DFT results

tetragonal LaBiOS2 in P4/nmm, No. 129 by r2SCAN → calculated band gap 1.07 eV; vs expt.: band gap = 1.0 eV (tetragonal layered, CeOBiS2 type, powder, diffuse reflectance)
InSbO4 in I41md by HSE06 → calculated band gap 2.31 eV
cubic As2O3Te2Cl8 in P-43m, No. 215 by r2SCAN+rVV10 → calculated band gap 2.87 eV
orthorhombic LiCaAs in Pnma, No. 62 by DD-RSH-CAM with spin-orbit coupling → calculated band gap 1.91 eV
Rb2PtSe2 in Immm by r2SCAN+rVV10 → calculated band gap 1.26 eV
Ba2PtI2 in R-3m by r2SCAN+rVV10 → calculated band gap 2.23 eV
orthorhombic HfNF in Pmmn, No. 59 by HSE06 → calculated band gap 3.46 eV
trigonal KAg3Se2 in P-3m1, No. 164 by HSE06 → calculated band gap 2.36 eV; vs expt.: KAg3Se2 (C2/m): band gap = 1.0 eV (powder, UV-vis spectroscopy)
NbON in Pca21 by r2SCAN → calculated band gap 1.64 eV; vs expt.: NbON (P21/c): optical gap = 2.1 eV (at an unstated temperature, on a film)
rhombohedral Ca3Y5P4 in R3m, No. 160 by r2SCAN → calculated band gap 0.00 eV
cubic CsPbBr3 in Pm-3m by an optimally tuned hybrid with spin-orbit coupling → calculated band gap 1.58 eV
LuHS in P4/nmm by HSE06 → calculated band gap 1.12 eV
Cs3Hg2F7 in I4/mmm by DD-r2SCANH with spin-orbit coupling → calculated band gap 5.25 eV
monoclinic Ba(SeH)2 in C2/c, No. 15 by HSE06 → calculated band gap 3.36 eV
cubic K2CoTlH6 in Fm-3m, No. 225 by HSE06 → calculated band gap 2.58 eV
β-mercury(II) chromate by HSE06 → calculated band gap 2.70 eV